DFT results

With hybrid DFT (HSE06), we obtain for HgZnSe2 (Cm) a theoretical minimum direct energy gap of 0.919 eV.

With hybrid DFT (HSE06), we obtain for halite (NaCl) ((110) biaxial strain, ε = +0.8%) a theoretical minimum direct energy gap of 6.483 eV. When unstrained NaCl (NaCl type, Fm-3m) is measured, the band gap is 8.5 eV.

Calculations on ZrSi₂C₃ (Imm2, No. 44) (-3.6% biaxial strain parallel to (100), zero out-of-plane strain) with r2SCAN-L yield a theoretical minimum direct energy gap of 0.297 eV.

Calculations on Mg3HgSe4 (R-3m) with hybrid DFT (HSE06) yield a theoretical minimum direct energy gap of 1.337 eV.

With HLE16, we obtain for Ge2As2Te5 (P-3m1) a theoretical minimum direct energy gap of 0.555 eV.

With r2SCAN-L, we obtain for InHCl (I4/mmm) (at 6 GPa) a theoretical minimum direct energy gap of 2.645 eV.

Calculations on LaFClI (R3m, No. 160) ((0001) biaxial strain, ε = +1.5%) with DFT-PBEsol yield a theoretical minimum direct energy gap of 2.950 eV.

With rev-vdW-DF2, we obtain for ordered PbSe₀.₈Te₀.₂ (Immm, No. 71) a theoretical minimum direct energy gap of 0.319 eV.

With HISS, we obtain for Zn₂TiSe₂S₂ (Fmm2, No. 42) a theoretical minimum direct energy gap of 2.854 eV and a hole effective mass (harmonic mean over directions) of 0.664 m_e.

Calculations on scheelite-type CaMoO₄ (I4₁/a, No. 88) with v2-sregTM yield a theoretical minimum direct energy gap of 3.543 eV. Experiment gives it a band gap of 3.79 eV (tetragonal scheelite, powder, UV-vis diffuse reflectance).

Calculations on SrCaCdAsSb (Cmc21) with hybrid DFT (HSE06) yield a theoretical minimum direct energy gap of 1.185 eV.

Calculations on Zn₃InAlS₆ (R3m, No. 160) with B1WC yield a theoretical minimum direct energy gap of 0.790 eV.

With hybrid DFT (HSE06), we obtain for Ge₂BiGaSe₅ (Cm, No. 8) (with the lattice vectors of Ge₂BiSbSe₅) a theoretical minimum direct energy gap of 1.400 eV.

Calculations on NaH₂N (P-42₁m, No. 113) ((001) biaxial strain, ε = -0.5%) with HSE06+D3 yield a theoretical minimum direct energy gap of 4.072 eV, a strain energy of 0.133 meV/atom and an average of the two in-plane principal stresses (tension taken as positive) of -0.280 GPa.

Calculations on GaIn2AlN4 (Cmmm) (on the lattice of ScIn2AlN4) with B1WC yield a theoretical minimum direct energy gap of 1.425 eV.

Calculations on NiAs-type MgTe (+1.5% biaxial strain parallel to (0001), zero out-of-plane strain) with DFT (r2SCAN) yield a theoretical minimum direct energy gap of 2.391 eV. Experimentally, unstrained MgTe (zincblende, F-43m) has a band gap of 3.4 eV (direct, low temperature).

Calculations on zincblende CdTe (+3% shear, axes [001] and [110]) with DFT (r2SCAN) yield a theoretical minimum direct energy gap of 1.085 eV. In experiments on unstrained CdTe (β, F-43m), the band gap is 1.44 eV (300 K).

With hybrid DFT (HSE06), we obtain for Na2PbHgCl6 (R3) (-0.75% uniaxial strain along [1-100]) a theoretical minimum direct energy gap of 3.763 eV.

Calculations on Cs2PoBrCl5 (I4mm) (+1% biaxial strain in the (100) plane) with DFT-PBEsol yield a theoretical minimum direct energy gap of 3.271 eV.

With DD-r2SCANH, we obtain for YScO3 (R3c) a theoretical minimum direct energy gap of 7.282 eV.

Calculations on In₂GaF₅ (I4mm, No. 107) (+2% [110] uniaxial strain) with DD-RSH-CAM yield a theoretical minimum direct energy gap of 4.785 eV.

Calculations on Ge5SSe2Te2 (I4mm) with hybrid DFT (HSE06) yield a theoretical minimum direct energy gap of 0.712 eV.

Calculations on YHgO6I (P312) (on the lattice of AcHgO6I) with hybrid DFT (HSE06) yield a theoretical minimum direct energy gap of 2.690 eV.

Calculations on CdI2-type SiS₂ (P-3m1, No. 164) (external pressure of 1.5 GPa) with MS1 yield a theoretical minimum direct energy gap of 2.566 eV.

With hybrid DFT (HSE06), we obtain for Sr2CdO3 (Immm) (on the lattice of Ca2CdO3) a theoretical minimum direct energy gap of 1.712 eV.

With hybrid DFT (HSE06), we obtain for RbNa₂NbO₄ (I-42m, No. 121) a theoretical minimum direct energy gap of 5.884 eV.

With RS-DDH, we obtain for perovskite BaSnO₃ a theoretical minimum direct energy gap of 3.490 eV. When it is measured, the smallest direct gap is 3.57 eV (cubic perovskite, single crystal, 300 K, STEM-EELS).

With hybrid DFT (HSE06), we obtain for MoS₂ (R3m, No. 160) (with the lattice vectors of MoSe₂) a theoretical minimum direct energy gap of 1.662 eV.

With DD-PBE0, we obtain for BAl₄As₄Sb (I-4m2, No. 119) (+3% shear, axes [100] and [001]) a theoretical minimum direct energy gap of 0.930 eV.

Calculations on MgS (R3m, No. 160) with HISS yield a theoretical minimum direct energy gap of 5.094 eV.

With GW (G0W0@HSE06), we obtain for SrGeAs₂O₈ (C2/m, No. 12) (with the lattice vectors of BaGeAs₂O₈) a theoretical minimum direct energy gap of 6.340 eV.

With hybrid DFT (HSE06), we obtain for tetragonal HfO₂ ((100) biaxial strain, ε = +1.2%) a theoretical minimum direct energy gap of 6.392 eV, a strain energy of 2.615 meV/atom and an average of the two in-plane principal stresses (tension taken as positive) of 3.406 GPa. Experimentally, unstrained HfO2 (monoclinic, P21/c) has a smallest direct gap of 5.61 eV (powder, 300 K, diffuse reflectance).